Computed values

- MgSiO3 (C2/m), under biaxial strain of +1.5% in the (100) plane: MACE-MPA-0 (machine-learned potential) (remark: without LO-TO splitting) top optical phonon 981 cm-1; vs experiment: unstrained MgSiO3 (R-3): highest zone-centre phonon = 802 cm⁻¹ (powder, 293 K, Raman spectroscopy)